We ran r2SCAN+rVV10 fit to orders, Monte Carlo on CoMnPN3 (Cc) (transition: Néel) and found that its antiferromagnetic ordering temperature T_N by total-energy mapping is 539 K.
When CoI6 (P4_2/n) (transition: Néel) is calculated with r2SCAN+U fit to orders, Monte Carlo, the antiferromagnetic ordering temperature T_N by total-energy mapping is 1 K.
We ran r2SCAN+U fit to orders, Monte Carlo on RbCoF4 (Cmcm) (transition: Néel) and found that its antiferromagnetic ordering temperature T_N by total-energy mapping is 193 K.
We ran r2SCAN fit to orders, Monte Carlo on Tl2MnSe4 (I-42d) (transition: Néel) and found that its antiferromagnetic ordering temperature T_N by total-energy mapping is 72 K.
We ran r2SCAN+U fit to orders, Monte Carlo on CoF3 (I4/mcm) (transition: Néel) and found that its antiferromagnetic ordering temperature T_N by total-energy mapping is 552 K. Experiment gives CoF3 (R-3c) a Néel temperature of 460 K.
We ran r2SCAN+U fit to orders, Monte Carlo on KMn(CO3)2 (P-1) and found that its antiferromagnetic ordering temperature T_N by total-energy mapping is 29 K.
We ran r2SCAN+U fit to orders, Monte Carlo on LiMnO2 (I4_1/a) (transition: Néel) and found that its antiferromagnetic ordering temperature T_N by total-energy mapping is 85 K. Experimentally, LiMnO2 (Pmmn) has a Néel temperature of 261.5 K (by neutron diffraction, on a powder).
When orthorhombic LaFeO3 (Pnma) (transition: Néel) is calculated with r2SCAN+U fit to orders, Monte Carlo, the antiferromagnetic ordering temperature T_N by total-energy mapping is 615 K. In experiments on it, the Néel temperature is 738 K (orthorhombic distorted perovskite, canted antiferromagnet, printed as Curie temperature).